First-principles data

Q: What does DFT-PBE give for orthorhombic HfSi<sub>2</sub>Zr (Pmm2, orthorhombic) (remark: doubtful: it includes the strain energy of another functional's geometry)?
A: The ΔH<sub>f</sub> is -0.55 eV/atom.

Q: What does r2SCANh give for orthorhombic HfO<sub>4</sub>Zr (Pban, orthorhombic) (+2% (100) biaxial strain)?
A: The calculated E<sub>g</sub> is 5.64 eV.

Q: What does r2SCAN+rVV10 give for hexagonal BN (P-6m2, hexagonal) (+1% (0001) biaxial strain)?
A: The E<sub>strained</sub> − E<sub>unstrained</sub> is 5.836 meV/atom and the half-trace of the in-plane stress tensor (compression negative) is 10.88 GPa.

In experiments on Cu2Se (phase not stated), the band gap is 1.4 eV.
Q: What does DFT-r2SCAN give for cubic Cu<sub>2</sub>Se (Pn-3m, cubic)?
A: The calculated E<sub>g</sub> is 1.91 eV.

Q: What does DFT-PBE give for InAl3C3 (P-6m2) (+1.5% uniaxial strain along [1-100])?
A: The volume is 13.9 Å^3/atom.

Q: What does DFT-HSE06 give for cubic O<sub>3</sub>PbTi (Pm-3m, cubic) (at p = 8 GPa)?
A: The calculated E<sub>g</sub> is 2.62 eV.

Q: What does HSE06@PBE give for trigonal Mg<sub>2</sub>O<sub>3</sub>Zn (P-3m1, trigonal) (+2% axial strain in the [0001] direction)?
A: The calculated min. direct gap is 4.631 eV.

Q: What does DFT-PBEsol give for RbLiTa2O6 (Pmm2) (+1% uniaxial strain along [100])?
A: The E<sub>strained</sub> − E<sub>unstrained</sub> is 1.291 meV/atom and the σ (uniaxial, tension positive) is 3.445 GPa.

Q: What does DFT-PBEsol give for trigonal Cd<sub>4</sub>S<sub>3</sub>Te<sub>5</sub>Zn<sub>4</sub> (P3m1, trigonal)?
A: The volume is 27.5 Å^3/atom.

Task: estimate the PET-OMAD-S (machine-learned potential) result for monoclinic GeSi<sub>2</sub> (Cm, monoclinic) (-1% axial strain in the [010] direction).
Answer: E<sub>strained</sub> − E<sub>unstrained</sub> 0.817 meV/atom and σ (uniaxial, tension positive) -1.264 GPa

Task: estimate the DFT-r2SCAN result for orthorhombic BrCsI<sub>2</sub>Sn (Imma, orthorhombic) (Imma atomic arrangement) (remark: doubtful: it includes the strain energy of another functional's geometry).
Answer: energy relative to the P4/mmm ordering 3.541 meV/atom

Q: What does PET-OMat-S (machine-learned potential) give for orthorhombic CdCuO<sub>2</sub> (Pmc2<sub>1</sub>, orthorhombic) (remark: doubtful: it relaxed to a cell whose proportions differ from the given one's by over 8%)?
A: The lowest zone-centre optic mode frequency (negative when imaginary) is 49.67 cm⁻¹.

Task: estimate the DFT (LDA) result for Al6P5As (C222).
Answer: average electron effective mass 0.31 mₑ

Q: What does DFT (LDA) give for monoclinic AlBN<sub>2</sub> (C2/m, monoclinic)?
A: The calculated E<sub>g</sub> is 3.03 eV.

Task: estimate the DFT-PBEsol result for epsilon-H<sub>2</sub>Zr (I4/mmm, tetragonal) (at p = 8 GPa).
Answer: ΔV/V -5.111 %

Q: What does PET-MAD-S 1.6 (machine-learned potential) give for Sc2InN3 (Immm)?
A: The volume is 11.8 Å^3/atom.

When HfC (Fm-3m) is measured, the density is 12.3 g/cm³ (cubic, 293 K) and a = 4.636 Å (powder, X-ray diffraction).
Task: estimate the DFT-PBE result for rock-salt HfC (Fm-3m).
Answer: mass per unit volume 12.61 g/cm^3, average distance from each atom to its closest neighbor 2.324 Å, lattice parameter a 4.647 Å and average distance from the Hf site to its 6 nearest neighbors 2.324 Å

Q: What does rSCAN give for hexagonal C<sub>2</sub>NbSi (P6<sub>3</sub>mc, hexagonal)?
A: The DOS within ~0.2 eV of E<sub>F</sub> is 0.392 states/eV per atom.

Measurements on FeNi (P4/mmm) find a volume of 11.49 Å³/atom (diffraction).
Task: estimate the DFT-PBEsol result for orthorhombic FeNi (Pmm2, orthorhombic).
Answer: volume 10.9 Å^3/atom

Q: What does DFT-PBEsol give for tetragonal MoSe<sub>6</sub>W (P4mm, tetragonal) (remark: doubtful: it relaxed to a cell whose proportions differ from the given one's by over 8%)?
A: The volume is 33.0 Å^3/atom.

Q: What does mBJ give for orthorhombic Hf<sub>2</sub>O<sub>8</sub>SiSn (Cmm2, orthorhombic) (+0.75% (010) biaxial strain)?
A: The hole effective mass m<sub>h</sub>* harmonically averaged over directions is 2.381 mₑ.

Task: estimate the DFT-PBE result for Sn2GeSi7 (Cm) (-1% biaxial strain in the (010) plane) (remark: doubtful).
Answer: average electron effective mass 0.27 mₑ

Task: estimate the DFT (LDA) result for zinc-blende BiIn (remark: doubtful).
Answer: DOS within ~0.2 eV of E<sub>F</sub> 0.083 states/eV per atom

Q: What does revTPSS give for tetragonal CFe<sub>4</sub>SnTi<sub>2</sub> (P4/mmm, tetragonal) (at p = 8 GPa)?
A: The volume is 11.2 Å^3/atom.